First-principles data

At the GGA-PBEsol level, the (100) As1 Co1 P1 surface (space group P21, monoclinic) (thickness t = 10.4 Å) shows an electron work function of 5.02 eV.

At the r2SCAN+D3(BJ)-ATM level, the (010) surface of In4GaAs2Sb3 (space group Cm) (6.7 Å film) (remark: doubtful: it includes the strain energy of another functional's geometry) shows a surface energy σ of 0.58 J/m^2.

At the DFT-LDA level, Co1 O2 Sr1 (space group P3121, trigonal) (remark: doubtful) shows a mean density of states in a window of roughly ±0.4 eV centred on E_F of 0.669 states/eV per atom and a spin polarization around the Fermi energy of -57.41 %.

At the rSCAN level, ScInN2 (space group P4/mmm) (remark: doubtful: it includes the strain energy of another functional's geometry) shows an E_f of -1.02 eV per atom.

According to GGA-PBEsol, the (11-20) Ge1 Se1 Sn2 Te2 surface (space group P3m1, trigonal) (thickness t = 4.3 Å) has an IP of 4.78 eV.

According to PET-OMAD-S (machine-learned potential), Hf1 N3 Zr2 (space group I4/mmm, tetragonal) has a V/N of 11.6 Å3/atom.

According to DFT-LDA, a 2D form of ordered AlSe0.5S0.5 (space group R3m, rhombohedral) (layer number N = 1) has an electron affinity χ of 4.08 eV.

According to r²SCAN, Lu1 O1 Rb1 S1 (space group R3m, rhombohedral) (remark: doubtful: it includes the strain energy of another functional's geometry) has an E_f of -2.43 eV per atom.

According to GGA-PBE, C15 LaPt2 (space group Fd-3m, cubic) has a mean density of states in a window of roughly ±0.4 eV centred on E_F of 0.496 states/eV per atom.

At the GGA-PBEsol level, the (10-10) R8 germanium surface (3.6 Å film with H-terminated surfaces) shows a theoretical energy band gap of 2.23 eV.

According to GGA-PBEsol, the (010) H4 Mn1 Na1 surface (space group Cmmm, orthorhombic) (thickness t = 10.2 Å) has an electron work function of 4.54 eV.

According to HSE, the (100) Co1 Nb1 O4 surface (space group C2/m, monoclinic) (thickness t = 17.3 Å) (remark: doubtful: the cells may differ in a second way, such as a distortion that only some of them made, so their differences needn't come from the stated change) has an electron affinity χ of 7.18 eV.

According to GGA-PBEsol, O5 Ta1 V1 (space group P1, triclinic) has a V/N of 12.9 Å3/atom. Measurements on O5 Ta1 V1 (Pnma) find a volume of 16.19 Å³/atom (diffraction).

According to GGA-PBEsol, substitutional P (site 1 of 4) in silicon (space group P-1, triclinic) (1/32 substitution) has a theoretical energy gap between occupied and unoccupied states of 0.000 eV.

According to r2SCAN+D3(BJ), a S substitutional on N in silver nitrite (space group Imm2, orthorhombic) (1/8 substitution) has a total spin moment m_s of the cell of 1 μB and a largest atomic spin magnetic moment of 0.136 μB.

At the DFT-LDA level, the (100) surface of InGaSTe (space group Pmn21) (6.1 Å film) shows an IP of 5.23 eV.